rhombohedral Ta$_2$AgLiO$_6$ in R3, no. 146 | MACE-MPA-0 (machine-learned potential) (remark: without LO-TO splitting) | highest zone-center phonon frequency 889 cm-1
rhombohedral Cr$_3$Pr$_4$C$_6$ in R$\bar{3}$m, no. 166 | GGA-PBE | lattice constant a 5.522 Å | lattice constant c 22.82 Å
In2NiF4 in I4/mmm | GGA-PBEsol (remark: not the ground state) | volume 15.9 Å³/atom
Ga$_2$In$_2$SSe$_3$, ultrathin sheet, -1.5% equibiaxial in-plane strain | HSE06@PBE | calculated band gap 2.77 eV
W3MoO12 in P4, -2% uniaxial strain along [001] | GGA-PBE | energy relative to the unstrained cell 1.982 meV/atom | uniaxial stress, positive in tension -2.837 GPa
La2CoFeO6 in P4/mmm | SevenNet-l3i5 (machine-learned potential) | volume 11.9 Å³/atom
AlB2-type titanium diboride in P6/mmm, no. 191 | vdW-DF-cx | volume 8.5 Å³/atom; vs experiment: volume 8.55 Å³/atom (diffraction)
rock-salt TiN in Fm-3m | DFT-LDA | bulk modulus 326 GPa; vs experiment: bulk modulus 325 GPa (cubic)